| Crystal | Space group | System | Method | Result | experiment |
|---|---|---|---|---|---|
| InAl6Sb7 | R3m | - | r2SCAN meta-GGA | theoretical E_gap 1.17 eV | - |
| tetragonal ordered CdS0.6Te0.4 | I-4m2 | - | rev-vdW-DF2 | cell volume per atom 29.9 Å³ per atom | - |
| orthorhombic Nb3Mo3RuIr | Pmm2 | - | PET-OMat-S (machine-learned potential) | lowest zone-centre optic mode frequency (negative when imaginary) 105.6 cm⁻¹ | - |
| cubic NaLiTe | F-43m | - | SevenNet-0 (machine-learned potential) | Hill shear modulus 5.25 GPa; VRH-averaged elastic modulus E 14.42 GPa; C11 31.91 GPa; C12 12.24 GPa; C44 3.36 GPa; isotropic Poisson ratio (VRH) 0.372 | - |
| orthorhombic ordered Ta0.5Nb0.5N | Pmm2 | - | DFT (PBEsol) | cell volume per atom 10.6 Å³ per atom | - |
| rhombohedral CsRhSe2 | R3m | - | PET-OMAD-S (machine-learned potential) | Hill shear modulus 26.80 GPa; VRH-averaged elastic modulus E 69.72 GPa; C11 102.3 GPa; C12 44.19 GPa; C13 36.21 GPa; C33 89.52 GPa | - |
| hexagonal CaZnSn | P63mc | external pressure of 0.5 GPa | SG4 | cell volume per atom 22.7 Å³ per atom | CaZnSn (P63mc) at ambient pressure: volume 23.86 Å³/atom (diffraction) |
| orthorhombic CsRb2MgI5 | Immm | - | PET-OMat-S (machine-learned potential) | Hill shear modulus 4.26 GPa; VRH-averaged elastic modulus E 11.29 GPa; isotropic Poisson ratio (VRH) 0.323; speed of sound (longitudinal, polycrystalline) 2.112 km/s; aggregate shear-wave velocity V_S 1.080 km/s; Debye temperature from elastic wave velocities 98.71 K | - |
| orthorhombic Hf3VC4 | Pmmm | - | DFT (PBEsol) | DOS near E_F (about ±0.2 eV) 0.314 states/eV per atom; Hill shear modulus 189.2 GPa; VRH-averaged elastic modulus E 456.2 GPa; isotropic Poisson ratio (VRH) 0.206; speed of sound (longitudinal, polycrystalline) 6.645 km/s; aggregate shear-wave velocity V_S 4.045 km/s | - |
| trigonal CsLaSe2 | P-3m1 | - | PET-OMat-S (machine-learned potential) | cell volume per atom 37.2 Å³ per atom | - |
| LaNiO3 | Imma | +2.25% shear strain between [010] and [001] | HSE06 hybrid DFT | DOS near E_F (about ±0.2 eV) 0.176 states/eV per atom; E_strained − E_unstrained 1.667 meV per atom; τ 2.150 GPa | - |
| Pb2GeS2Se | I4/mmm | - | HSE06 hybrid DFT | theoretical direct band gap 0.834 eV | - |
| trigonal AsSeCl | P3m1 | external pressure of 2 GPa | HSE06+D3 | theoretical E_gap 1.63 eV | - |
| Pt3Ni2Ag | P4/mmm | - | PET-OMat-S (machine-learned potential) | Hill shear modulus 62.96 GPa; VRH-averaged elastic modulus E 169.6 GPa; C11 302.4 GPa; C12 122.3 GPa; C13 150.3 GPa; C33 220.7 GPa | - |
| AuO2F6 | P-1 | at 2 GPa | rVV10 | highest spin magnetic moment among all atomic sites 0.320 Bohr magnetons | - |
| orthorhombic KCN | Pmmn | - | DD-r2SCANH | theoretical E_gap 10.18 eV | - |